First-principles data

With DFT-PBE, we obtain for Bi substituting for Sn in SnSi5 (space group P2/m) (1 in 4) a ΔE$_{sub}$ of 0.92 eV. With DFT-r2SCAN, we obtain for K$_{4}$ZnP$_{2}$ (space group R$\bar{3}$m) a ΔE$_{f}$ of -0.53 eV/atom. Calculations on a (110) slab of V (vanadium) (space group Im$\bar{3}$m) (8.4 Å slab) with EAM (force field) yield an E$_{surf}$ of 2.12 J m⁻². Measurements on V (bcc, Im-3m) find a mean surface energy of 2.5 J/m². Calculations on ScIn3O6 (space group R3) with WC yield a ΔE$_{f}$ of -2.12 eV/atom. With DFT (LDA), we obtain for ordered Hf$_{0.6}$Zr$_{0.4}$ (001) (space group C2/m) (7.2 Å slab) a mean density of states in a window of roughly ±0.2 eV centred on E$_{F}$ of 1.446 states/eV per atom. With DFT-PBE, we obtain for ordered Ba0.5Sr0.5HfO3 (space group Fm-3m) a ΔE$_{f}$ of -3.30 eV/atom. With PET-OMat-S (machine-learned potential), we obtain for a neutral platinum-on-aluminum antisite defect (next to 6 Al, 3 Cu and 1 Pt) in Pt$_{2}$CuAl$_{6}$ (space group P$\bar{3}$m1) (supercell size: 36 atoms, reference: pure elements) a formation energy E$_{f}$ of -0.09 eV. With DFT-PBE, we obtain for hexagonal rhenium diboride a mean density of states in a window of roughly ±0.2 eV centred on E$_{F}$ of 0.217 states/eV per atom. With DFT-PBEsol, we obtain for Au$_{3}$AlGa$_{2}$Te$_{6}$ (space group Cm) a volumetric mass density of 6.983 g/cm3, a mean nearest-neighbour distance of 2.640 Å, an a-axis length of 7.705 Å, a lattice parameter b of 13.38 Å, a lattice constant c of 7.481 Å and an angle β between the conventional lattice vectors a and c of 110.1 °. With r2SCAN+D3(BJ), we obtain for B2 CuZn (110) (6.3 Å slab) a WF of 4.74 eV. With PBE0, we obtain for the neutral oxygen vacancy (next to 4 Mg and 2 Zn) in Mg$_{5}$ZnO$_{6}$ (space group C2/m) (cell size N$_{atoms}$ = 24) a theoretical widest gap in the density of states around E$_{F}$ of 4.091 eV and a theoretical occupied-unoccupied gap of 4.091 eV. With DFT-PBE, we obtain for AuCuI$_{2}$ (11$\bar{2}$0) (space group P3m1) (4.4 Å slab) an E$_{surf}$ of 0.01 J m⁻². With r2SCAN+D3(BJ), we obtain for a free-standing 2D crystal of HfSSe (space group C2/m) (3L) a mean nearest-neighbour distance of 2.573 Å, a thickness between the outermost atoms of 15.36 Å and a mean interlayer distance of 6.093 Å. Calculations on a free-standing 2D crystal of MnPtSe$_{4}$ with DFT-PBE yield a largest single-site spin moment (m$_{max}$) of 3.071 μB. With DFT-r2SCAN, we obtain for a free-standing 2D crystal of α-germanium selenide (space group Pnma) (4L) a theoretical VBM–CBM gap of 1.05 eV. Experiment gives GeSe (Pnma) a band gap of 1.26 eV (nanostructure, 4 layers, diffuse reflectance). Calculations on an arsenic-for-tellurium substitution (site 2 of 4) in ordered In$_{0.25}$Ga$_{0.75}$Te (space group P3m1) (1/16 substitution) with PBE+D3(BJ) (remark: doubtful) yield a total spin magnetic moment of the cell of 0.492 μB and a largest single-site spin moment (m$_{max}$) of 0.024 μB. With DFT (LDA), we obtain for a neutral B interstitial in HfTi2N3 (space group P-3m1) (24-atom cell) a mean density of states in a window of roughly ±0.4 eV centred on E$_{F}$ of 0.376 states/eV per atom. Calculations on a free-standing 2D crystal of 1T-hafnium disulfide (space group P$\bar{3}$m1) (3L) with PET-OMat-S+D3(BJ) (machine-learned potential) yield a cleavage energy of 0.43 J m⁻². With SCAN, we obtain for GaAl$_{3}$Sb$_{2}$As$_{2}$ (space group Pm) (remark: doubtful: it includes the strain energy of another functional's geometry) a ΔE$_{f}$ of -0.34 eV/atom. Calculations on Hg2Zn3S5 (space group R3m) with DFT-r2SCAN yield an electron band mass of 0.13 mₑ. With TPSS, we obtain for Al$_{3}$In$_{3}$WO$_{12}$ (space group R3) a harmonic mean of the directional hole effective masses of 6.785 mₑ. Calculations on Zn$_{2}$GaAl$_{2}$InO$_{8}$ (space group C2/m) with MACE-MPA-0+D3(BJ) (machine-learned potential) yield a volume of 10.7 Å³/atom. Calculations on ordered Ge$_{0.75}$Si$_{0.25}$ (11$\bar{2}$0) (space group R3m) (5.9 Å film with H-terminated surfaces) with HSE06@PBE yield a VBM depth below vacuum of 4.98 eV. With MACE-MPA-0 (machine-learned potential), we obtain for CoPtGeSi (001) (space group P2$_{1}$) (16.5 Å slab) an E$_{surf}$ of 0.98 J m⁻². With MACE-MPA-0+D3(BJ) (machine-learned potential), we obtain for a sheet of WMo2S6 (space group Cm) (1 layer) a cleavage energy of 0.52 J m⁻². Calculations on Ti$_{4}$NbN$_{5}$ (001) (space group Immm) (22.6 Å slab) with DFT-PBEsol yield a WF of 3.08 eV. Calculations on NiCuAl (11$\bar{2}$0) (space group P3m1) (4.0 Å slab) with PET-OMat-S (machine-learned potential) yield an E$_{surf}$ of 1.65 J m⁻². With PET-OMAD-S (machine-learned potential), we obtain for ZrTi$_{2}$N$_{3}$ (space group P$\bar{3}$m1) a volume of 10.1 Å³/atom. With DFT-PBEsol, we obtain for the (100) surface of NbMo (space group Cmmm) (6.4 Å film) a WF of 3.84 eV. With DFT-PBEsol, we obtain for Cs$_{2}$HfS$_{3}$ (space group P2$_{1}$/m) a softest optical mode frequency at q = 0 (negative if unstable) of 42.12 cm^-1. Calculations on the (100) surface of LaCuAl3 (space group I4mm) (6.4 Å film) with DFT-r2SCAN yield a mean density of states in a window of roughly ±0.2 eV centred on E$_{F}$ of 0.587 states/eV per atom. Calculations on the neutral arsenic vacancy in In$_{4}$AsN$_{3}$ (space group P$\bar{4}$3m) (supercell size: 32 atoms, reference: pure elements) with PET-OMat-S (machine-learned potential) yield a formation energy E$_{f}$ of 0.54 eV.